Calculated properties

rutile-type ZrO2 | LDA | ρ_calc 5.458 g/cm³ | average nearest-neighbor distance ⟨dNN⟩ 2.083 Å | length of lattice vector a 4.820 Å | c-axis lattice parameter 3.228 Å | minimum distance from Zr to any other atom 2.083 Å; vs lab value: ZrO2 (baddeleyite, P21/c): density 5.89 g/cm³
Sn2CuAu [Imm2], biaxial ε∥ = +1%, (010) plane | PBEsol | mean atomic volume 20.8 A^3/atom
CsCl-type LaZn | r2SCAN+SOC | mean atomic volume 26.5 A^3/atom; vs lab value: volume 26.37 Å³/atom (diffraction)
InBTeF4 [F-43m] | PBEsol | mean atomic volume 15.1 A^3/atom
AlGa4TaTi4 [C2/m], -2% [001] uniaxial strain | SevenNet-l3i5 (machine-learned potential) | elastic strain energy 1.341 meV per atom | uniaxial normal stress (compression negative) -1.375 GPa
VCrSe4 [Imma], at a pressure of 2 GPa | HSE06 | magnetic moment per atom 0.60 μ_B/atom
VNb2CN2 [P-3m1] | PBE | DOS within ~0.2 eV of EF 0.654 states/eV per atom | spin polarization around the Fermi energy 25.25 % | largest local spin magnetic moment μ_spin 0.734 μ_B | intraband plasma frequency ωp (isotropic average) 6.305 eV | ħω_p,ab 6.340 eV | ħω_p,c 6.233 eV
CrCuS2 [R3m], biaxial ε∥ = +1%, (0001) plane | r²SCAN | lowest zone-center optical phonon frequency (negative if imaginary) 82.32 cm-1
Ti2SrBaO6 [P4mm], -0.8% [110] uniaxial strain | revPBE | effective mass of electrons 0.59 m0
NiPS3 [C2/m], +1% uniaxial strain along [100], other dimensions held | LDA | largest local spin magnetic moment μ_spin 0.898 μ_B; vs lab value: unstrained NiPS3 (monoclinic layered honeycomb, C2/m): ordered moment 1.05 μB (for Ni, quoted from earlier experiment)
Hf2MoTi [Fm-3m] | PBE (remark: doubtful) | lowest zone-center optical phonon frequency (negative if imaginary) 81.21 cm-1
KAuC2N2 [R-3] | r²SCAN (remark: doubtful) | formation energy from the elements -0.19 eV atom⁻¹
W3Mo [Fm-3m], at the lattice parameters of Nb3Mo | PBE | DOS within ~0.2 eV of EF 0.552 states/eV per atom
Ag2Li3F5 [Immm] | PET-MAD-S 1.6 (machine-learned potential) | formation energy from the elements -2.34 eV atom⁻¹
K2S2O4ClF [Pm], -2% [100] uniaxial strain | r²SCAN (remark: doubtful) | effective mass of electrons 0.44 m0
TiSe2, sheet, biaxially strained in plane by +2% | LDA (VWN)+SOC | calculated energy gap 0.00 eV